First-principles data

GeHfO4 [No. 11] / SCAN (remark: doubtful: it includes the strain energy of another functional's geometry) / enthalpy of formation -2.8 eV atom⁻¹
H4LiNaPt [No. 119] / PBE / enthalpy of formation -0.4 eV atom⁻¹
CdO6Si2Sn [No. 15] / MACE-MPA-0 (machine-learned potential) / enthalpy of formation -2.3 eV atom⁻¹
Pb2S2SeSn [No. 156] / MACE-MPA-0 (machine-learned potential) / enthalpy of formation -0.5 eV atom⁻¹
GeSb2Se2Te2 [No. 160] / rev-vdW-DF2 / enthalpy of formation -0.2 eV atom⁻¹
AsGa / PBE+D3(BJ) (remark: doubtful: it includes the strain energy of another functional's geometry) / enthalpy of formation -0.3 eV atom⁻¹; vs observed: formation enthalpy = -17 kcal/mol, or -0.369 eV/atom (298 K)
N5Sc3Y2 [No. 71] / PBEsol / enthalpy of formation -2.0 eV atom⁻¹
Sc3AlN4 [C2/m] / PET-MAD-S 1.6 (machine-learned potential) / enthalpy of formation -2.0 eV atom⁻¹
ordered CdS0.5Se0.5 [No. 156] / MACE-MPA-0 (machine-learned potential) / enthalpy of formation -0.6 eV atom⁻¹
Cd3SSeTe [No. 44] / PBE / enthalpy of formation -0.6 eV atom⁻¹
Se8Sn3Zr [No. 164] / r2SCAN (remark: doubtful: it includes the strain energy of another functional's geometry) / enthalpy of formation -0.7 eV atom⁻¹
IrLaSi3 [No. 107] / r2SCAN (remark: doubtful: it includes the strain energy of another functional's geometry) / enthalpy of formation -0.9 eV atom⁻¹
Pb2SnSr [No. 123] / PBEsol (remark: doubtful: it includes the strain energy of another functional's geometry) / enthalpy of formation -0.4 eV atom⁻¹
K2BiNbO6 [Fm-3m] / MACE-MPA-0 (machine-learned potential) / enthalpy of formation -1.9 eV atom⁻¹
MgZnSi2O6 [R3] / MACE-MPA-0 (machine-learned potential) / enthalpy of formation -2.6 eV atom⁻¹
GeSiN2O [Cm] / PBE+D3(BJ) (remark: doubtful: it includes the strain energy of another functional's geometry) / enthalpy of formation -1.1 eV atom⁻¹
NbW3Se2S2Te4 [Pm] / LDA (remark: doubtful: it includes the strain energy of another functional's geometry) / enthalpy of formation -0.5 eV atom⁻¹
AsIn3P2 [No. 44] / revPBE (remark: doubtful: it includes the strain energy of another functional's geometry) / enthalpy of formation -0.2 eV atom⁻¹
C3MoTa2 [No. 12] / PET-MAD-S 1.6 (machine-learned potential) / enthalpy of formation -0.5 eV atom⁻¹
Al2GaInO8Zn2 [No. 12] / MACE-MPA-0+D3(BJ) (machine-learned potential) / enthalpy of formation -2.3 eV atom⁻¹
Se2Si [No. 72] / RPBE+D3 (remark: doubtful: it includes the strain energy of another functional's geometry) / enthalpy of formation -0.4 eV atom⁻¹; vs observed: formation enthalpy = -180 kJ/mol (298 K, thermochemical tables)
AlGaLa2O6 [No. 148] / PBE+D3 / enthalpy of formation -3.0 eV atom⁻¹
ordered Al0.25Ga0.75N [No. 156] / PBE (remark: doubtful: it includes the strain energy of another functional's geometry) / enthalpy of formation -0.7 eV atom⁻¹
Bi2BrClO2 [No. 74], 2D sheet, 1-layer / r2SCAN+D3(BJ) / enthalpy of formation -1.4 eV atom⁻¹
CdHgSTe [No. 25] / PBE+D3(BJ) (remark: doubtful: it includes the strain energy of another functional's geometry) / enthalpy of formation -0.3 eV atom⁻¹
Mo4S5Se3 [Pm] / BLYP (remark: doubtful: it includes the strain energy of another functional's geometry) / enthalpy of formation -0.7 eV atom⁻¹
Mo2S3Se [Cm] / rVV10 (remark: doubtful: it includes the strain energy of another functional's geometry) / enthalpy of formation -0.8 eV atom⁻¹
Cs2PbSnI6 [P4/mmm] / PBEsol (remark: doubtful: it includes the strain energy of another functional's geometry) / enthalpy of formation -1.1 eV atom⁻¹
AlBi2O6Sc [No. 146] / LDA / enthalpy of formation -2.6 eV atom⁻¹
MoSTe [No. 8], 2D sheet, 1-layer / PBE+D2 (remark: doubtful: it includes the strain energy of another functional's geometry) / enthalpy of formation -0.5 eV atom⁻¹
monoclinic InSe [No. 12] / PBE+D3(BJ) / enthalpy of formation -0.5 eV atom⁻¹; vs observed: InSe (R3m): formation enthalpy = -118 kJ/mol, or -0.611 eV per atom (at 298 K)
2H-S2Sn [No. 164] / PBE+D3(BJ) / enthalpy of formation -0.5 eV atom⁻¹; vs observed: formation enthalpy = -149.8 kJ/mol (berndtite, 298 K)